compound, space group, case, method, remark, result, expt.
WMoS4, -, "atomically thin sheet, under +2% of biaxial strain in its plane", SCAN, -, electron affinity (EA) 4.57 eV, -
Hf2ZrS6, C2/m, "atomically thin sheet, 2 layers", GGA-PBE, -, electron affinity (EA) 5.49 eV, -
NaGeSiN3, Cm, -, GGA-PBE, -, E_form -0.61 eV atom⁻¹, -
zircon-type HfSiO4, -, "Nb-for-Hf substitution (NbHf), 12.5% Nb", GGA-PBE, doubtful, maximum local spin moment 0.774 μ_B, -
Sc4In2YGaN8, Immm, -, GGA-PBE, -, mass density 5.786 g/cm^3; mean nearest-neighbour distance 2.263 angstrom; unit-cell edge length a 6.463 angstrom; unit cell dimension b 6.470 angstrom; cell length c 9.335 angstrom; average bond length from Y to its 6 closest atoms 2.313 angstrom, -
Ge2Sc2Se5, P-3m1, "atomically thin sheet, 1 layer", HSE, -, electron affinity (EA) 4.75 eV, -
HfTaC2, P4/mmm, -, GGA-PBEsol, -, density of states within about 0.4 eV of the Fermi energy 0.262 states/eV per atom; Hill shear modulus 216.0 GPa; isotropic Young's modulus in the Voigt–Reuss–Hill (VRH) scheme 522.8 GPa; second-order elastic constant C11 570.6 GPa; second-order elastic constant C12 202.9 GPa; second-order elastic constant C13 125.1 GPa, "HfTaC2 (alloy, Fm-3m): Young's modulus = 549 GPa (95.7% dense)"
Al2AsN, P4/mmm, -, r²SCAN, doubtful, density of states within about 0.4 eV of the Fermi energy 0.113 states/eV per atom, -
half-Heusler ScPtSb, -, -, r²SCAN, -, average electron effective mass 1.12 m_0, -
Sn2GeSi, R3m, "neutral antisite Si on the Sn sublattice (SiSn) (next to 1 Si and 3 Sn), 28-atom cell", GGA-PBE, -, average outward displacement of the defect's nearest neighbors -0.188 angstrom; largest atomic shift in the host crystal 0.203 angstrom, -
Pd2Ni3, C2/m, "(0 0 1) face, 5.5 Å film", GGA-PBE, -, mean nearest-neighbour distance 2.444 angstrom; slab thickness d between the centres of the outermost atoms 3.938 angstrom; minimum interatomic distance 2.417 angstrom, -
Nb3C2N, P6322, -, AM05, -, cell volume per atom 10.9 Å3/atom, -
CdP4, P21/c, "(0 1 0) face, 5.1 Å film", revPBE+D3(BJ), doubtful: it includes the strain energy of another functional's geometry, surface energy 1.28 J m-2, -
Cd5SeTe4, R3m, -, GGA-PBEsol, -, average electron effective mass 0.05 m_0, -
beta-Ga2O3, C2/m, -, SevenNet-l3i5 (machine-learned potential), -, cell volume per atom 11.0 Å3/atom, "volume = 10.44 Å³/atom (273 K, diffraction)"
Si2GeO6, C2, -, SevenNet-0 (machine-learned potential), -, formation energy referenced to the P3221 phases of SiO2 and GeO2 12.70 meV atom⁻¹, -